First-principles data

At the r²SCAN level, neutral V(Ag) (next to 9 Ag and 5 Ti) in Ti3Ag4 [I4/mmm, tetragonal] (35-atom cell) shows a mean density of states in a window of roughly ±0.4 eV centred on EF of 0.589 states/eV per atom, a spin polarization near EF of 4.42 %, a total spin moment per cell of 4.391 μB and a maximum site-projected spin moment of 0.878 μB.
According to r2SCAN+SOC, Ge(Ga) (site 4 of 9) in Ir2Ga9 [Pc, monoclinic] (1 in 36) has a mean density of states in a window of roughly ±0.4 eV centred on EF of 0.209 states/eV per atom.
At the r2SCAN+SOC level, neutral V(Ga) (10-fold site) in CaPdGa11 [P-1, triclinic] (26-atom cell) shows a mean density of states in a window of roughly ±0.4 eV centred on EF of 0.328 states/eV per atom.
According to HSEsol, lithium iron(II) phosphate [Cmcm, orthorhombic] (remark: doubtful) has a calculated largest gap near EF of 3.067 eV.
At the PBEsol level, neutral V(O) (next to 2 Ni) in BiInNi2O6 [R3, rhombohedral] (40-atom cell) (remark: doubtful: the cell isn't fully relaxed) shows a mean density of states in a window of roughly ±0.4 eV centred on EF of 0.403 states/eV per atom, a spin polarization near EF of -3.04 %, a total spin moment per cell of 5.481 μB and a maximum site-projected spin moment of 0.967 μB.
At the HSEsol level, a (100)-oriented surface of TiTa8 [I4/mmm, tetragonal] (9.8 Å film) shows a mean density of states in a window of roughly ±0.2 eV centred on EF of 0.677 states/eV per atom.
At the vdW-DF3-opt1 level, a (110)-oriented surface of Zr4Al [I4/m, tetragonal] (14.9 Å film) shows a mean density of states in a window of roughly ±0.2 eV centred on EF of 1.413 states/eV per atom.
According to r²SCAN, RuRhTe4 [P21/c] has a lattice parameter a of 6.458 angstrom, a b lattice parameter of 6.474 angstrom, a cell parameter along the c axis of 6.473 angstrom, a crystallographic density Dx of 8.767 g/cm3, an avg. NN distance rNN of 2.659 angstrom and a cell angle beta (conventional cell) of 90.03 °.
According to HSE06, neutral Ir(Ge) in CaIr2SiGe [P4/nmm, tetragonal] (30-atom cell, from the pure elements) (remark: doubtful: it includes the strain energy of another functional's geometry) has a defect formation enthalpy ΔHf of 1.11 eV.
At the HSE06 level, Na(Sb) (site 2 of 2) in hexagonal GST147 (1 in 16) (remark: doubtful: it includes the strain energy of another functional's geometry) shows a ΔE_sub of -0.58 eV.
According to PBEsol, Sr6Sn2O [P21/c] has a calculated energy separation between the highest filled and lowest empty states of 0.000 eV.
At the WC level, C(N) (next to 2 Nb and 4 Ta) in TaNb2N3 [P21/m, monoclinic] (1 in 12) (remark: doubtful: it includes the strain energy of another functional's geometry) shows a ΔE_sub of 1.54 eV.
At the SCAN+rVV10 level, Se(N) in silver tetracyanoborate [P-43m, cubic] (1 in 16) shows a total spin moment per cell of 1 μB and a maximum site-projected spin moment of 0.461 μB.
At the r2SCAN+D3(BJ) level, caesium hexafluoroiridate(IV) [Fm-3m, cubic] (remark: doubtful: the run may have ended in a false, metastable or unconverged electronic or spin state) shows a mean density of states in a window of roughly ±0.4 eV centred on EF of 0.491 states/eV per atom and a spin polarization near EF of -90.06 %.
At the HSE06 level, neutral Ga(Mn) in TaMn4Ga [F-43m, cubic] (24-atom cell) shows a mean density of states in a window of roughly ±0.4 eV centred on EF of 0.440 states/eV per atom, a spin polarization near EF of -10.42 %, a total spin moment per cell of 41.38 μB and a maximum site-projected spin moment of 3.465 μB.
According to r2SCAN+SOC, neutral V(Sb) in In5P3Sb2 [C2, monoclinic] (30-atom cell, from the pure elements) (remark: doubtful: it includes the strain energy of another functional's geometry) has a defect formation enthalpy ΔHf of 2.75 eV.
At the HSE06 level, a (110)-oriented surface of MgZrIrAl [F-43m, cubic] (4.5 Å film) shows a calculated min. direct gap of 0.468 eV.
According to r²SCAN, B19 TiPt [Pmma, orthorhombic] has a lattice parameter a of 4.610 angstrom, a b lattice parameter of 2.761 angstrom, a cell parameter along the c axis of 4.855 angstrom, a crystallographic density Dx of 13.05 g/cm3, an avg. NN distance rNN of 2.743 angstrom and an avg. distance from Pt to its 12 NNs of 2.795 angstrom. As measured, TiPt (Pmma) has a = 4.59 Å (powder, X-ray diffraction, on the paper's own axes).
At the LDA level, a (110)-oriented surface of SrAuBi [F-43m, cubic] (12.5 Å film) shows an ionization potential (IP) of 3.64 eV.
At the PBEsol level, Sr2NiPdIn2 [Pmn21, orthorhombic] shows a calculated E_gap of 0.00 eV.
At the MACE-MPA-0+D3(BJ) (machine-learned potential) level, LaBrI2 [Cmcm, orthorhombic] (remark: without LO-TO splitting) shows a top zone-centre optical mode of 161 cm^-1.
At the HSE06 level, a (11-20)-oriented surface of Na3SmBr6 [R-3, rhombohedral] (3.7 Å film) shows a maximum site-projected spin moment of 4.962 μB.
At the HSEsol level, the (010) surface of Ba2Si [Pnma] (10.5 Å film) shows a calculated E_gap of 0.38 eV.
At the r²SCAN level, LaFe2Si [R3m, rhombohedral] shows a lattice parameter a of 4.074 angstrom and a cell parameter along the c axis of 16.02 angstrom.